Calculated properties

| Compound | Symmetry | System | Method | Remark | Calculated band gap [eV] | observed |
|---|---|---|---|---|---|---|
| rhombohedral LaZrN₂ | R3̄m | - | DFT (r2SCAN) | - | 0.00 | - |
| BaGeAs2O8 | C2/m | -2% biaxial strain in the (001) plane | GW (G0W0@r2SCAN) | - | 6.16 | - |
| face-centered cubic gold | - | under uniaxial strain of +1% in the [110] direction | DFT (r2SCAN) | - | 0.00 | unstrained Au (Fm-3m): band gap 0 eV (a metal, no gap) |
| cubic TaPtCu₄ | F4̄3m | - | HISS | - | 0.00 | - |
| orthorhombic Sn₃PtO₈ | Immm | - | WC | doubtful: the gap is so narrow that the bands may be crossed or inverted | 0.13 | - |
| hexagonal Lu₂In | P6₃/mmc | using the Y₂In cell parameters | DFT (r2SCAN) | - | 0.00 | - |
| KYS2 | R-3m | - | hybrid DFT (HSE06) | - | 3.33 | KYS2 (R-3m): optical gap 4.01 eV (at room temperature, from photoluminescence excitation spectra, on an Eu-doped single crystal) |
| orthorhombic In₃B₂As₅ | Imm2 | - | DFT (r2SCAN) | - | 0.18 | - |